{"formula": "Ti4ZnAlN2", "sg": "P-6m2", "xc": "DFT (PBEsol)", "lowest zone-center optical phonon frequency (negative if imaginary) [cm^-1]": 96.72, "ρab (phonon-limited, 300 K) [uOhm cm]": 33.41, "c-axis resistivity due to electron-phonon scattering at 300 K [uOhm cm]": 75.62, "λep": 0.230, "electron mean free path at 300 K [nm]": 7.267}
{"formula": "CaCdSe2", "sg": "R-3m", "xc": "EV93", "mean electronic dielectric constant ε∞": 6.732, "long-wavelength index of refraction (isotropic average)": 2.595}
{"formula": "Mg₂ScAl₃O₈", "sg": "Cm, monoclinic", "xc": "DD-r2SCANH+SOC", "calculated band gap Eg [eV]": 6.70}
{"formula": "Ba₂CaScSb₂", "sg": "P-4m2, tetragonal", "xc": "DFT-LDA", "calculated band gap Eg [eV]": 0.00}
{"formula": "ordered SrSe₀.₈Te₀.₂", "sg": "Immm, orthorhombic", "xc": "PET-OMat-S+D3(BJ) (machine-learned potential)", "formation enthalpy [eV atom⁻¹]": -2.03}
{"formula": "SbNS", "sg": "P2₁/c, monoclinic", "xc": "optB88-vdW", "volume [Å³/atom]": 30.1}
{"formula": "MgSn2Se3", "sg": "P-3m1", "xc": "DFT (PBEsol)", "density [g/cc]": 5.608, "mean distance to the closest neighbouring atom [Å]": 2.870, "cell parameter a [Å]": 4.109, "length of lattice vector c [Å]": 10.10, "average distance from the Mg site to its 6 nearest neighbors [Å]": 2.786}
{"formula": "CdZn4Se5", "sg": "I-4m2", "xc": "HSE06 hybrid DFT", "calculated band gap Eg [eV]": 2.07, "expt.": "Cd0.2Zn0.8Se (alloy, zincblende, F-43m): band gap = 2.37 eV (film, 300 K, spectroscopic ellipsometry)"}
{"formula": "Zr2Cu3In2", "sg": "R-3m", "xc": "SevenNet-l3i5 (machine-learned potential)", "volume [Å³/atom]": 19.1}
{"formula": "Cs₂HfBr₅I", "sg": "I4mm, tetragonal", "xc": "r2SCAN meta-GGA", "lowest zone-center optical phonon frequency (negative if imaginary) [cm^-1]": 24.23, "mean electronic dielectric constant ε∞": 3.227, "long-wavelength index of refraction (isotropic average)": 1.796, "signed birefringence (nε − nω)": 0.029}
{"formula": "TiRuCu₄", "sg": "F-43m, cubic", "xc": "HSE12", "volume [Å³/atom]": 12.6}
{"formula": "Ta₇Mo", "sg": "Cmmm, orthorhombic", "xc": "PET-OMat-S (machine-learned potential)", "GH [GPa]": 39.67, "modulus of elasticity (Hill average) [GPa]": 111.3, "Poisson's ratio νH in the Hill approximation": 0.403, "polycrystalline P-wave velocity [km/s]": 3.927, "shear sound speed (polycrystalline) [km/s]": 1.585, "elastic-constant Debye temperature TD [K]": 204.2}
{"formula": "Al₆P₃As₂Sb", "sg": "Pmm2, orthorhombic", "xc": "r2SCAN meta-GGA", "calculated band gap Eg [eV]": 1.08}
{"formula": "In₂GaP₂As", "sg": "I-4m2, tetragonal", "case": "biaxially strained by +3% in the (001) plane", "xc": "DFT (PBEsol)", "calculated smallest valence-to-conduction band gap at the same k-point [eV]": 0.265}
{"formula": "TiNiRu₅", "sg": "P4/mmm, tetragonal", "xc": "HSE12", "lowest zone-center optical phonon frequency (negative if imaginary) [cm^-1]": 61.26}
{"formula": "NiAs-type CrSe", "sg": "P63/mmc", "xc": "r2SCAN meta-GGA", "remark": "not the ground state", "lowest zone-center optical phonon frequency (negative if imaginary) [cm^-1]": 124.8}